Crystal & Space group & Method & Remark & Result & observed \\
\hline
Al$_2$SnS$_4$ & I4 & HSE06 & - & calculated least direct gap 2.75 eV & - \\
barium ferrate (BaFeO$_4$) & Pnma & HSE06 & - & calculated least direct gap 3.29 eV & - \\
Ba4CaSiOTe2 & I4/mcm & HSE06 & - & calculated least direct gap 1.29 eV & - \\
Ca$_2$Si$_3$O$_8$ & P2$_1$/c & HSEsol & - & calculated least direct gap 6.25 eV; density 2.76 g/cm³; energy above competing phases 70 meV/atom & - \\
wolframite-type MgMoO4 & P2/c & HSE06 & - & calculated least direct gap 3.95 eV & MgMoO4 (C2/m): optical gap 4.97 eV (the energy at which the edge's Urbach tails converge, from 100 to 500 K, by optical absorption, on a single crystal) \\
NaScSnO$_4$ & P2$_1$/c & HSE06 & - & calculated least direct gap 4.65 eV & - \\
ZnAlAsS & Pca21 & HSE06 & - & calculated least direct gap 2.99 eV; calculated band gap with spin-orbit coupling 2.91 eV & - \\
Bi$_3$Ni$_2$CoO$_8$ & Pmc2$_1$ & HSE06 & - & calculated least direct gap 2.60 eV; density 8.30 g/cm³ & - \\
cubic Ag3BiAl4O12 & Im-3, No. 204 & HSE06 & - & calculated least direct gap 2.44 eV & - \\
CaAl2SiO6 & C2 & HSE06 & - & calculated least direct gap 6.57 eV & - \\
Na2NiGa6Al20O41 & C2/m & HSE06 & - & calculated least direct gap 4.37 eV & - \\
Pm$_2$Zr$_2$O$_7$ & Fd$\bar{3}$m & HSE06 & 4f levels left out & calculated least direct gap 5.01 eV & - \\
Ti$_2$SnO$_6$ & Pbcn & HSE06 & - & calculated least direct gap 4.11 eV; calculated band gap with spin-orbit coupling 3.94 eV; density 5.37 g/cm³; energy above competing phases 46 meV/atom & - \\
CdNi4O5 & P4/nmm & r2SCAN+U & - & calculated least direct gap 1.00 eV & - \\
Ba$_2$SrIn$_2$O$_6$ & I4/mmm & HSE06 & - & calculated least direct gap 3.07 eV; calculated band gap with spin-orbit coupling 2.24 eV; density 6.28 g/cm³; energy above competing phases 1 meV/atom & - \\
RbMgBO3 & C2/m & HSE06 & - & calculated least direct gap 4.90 eV & - \\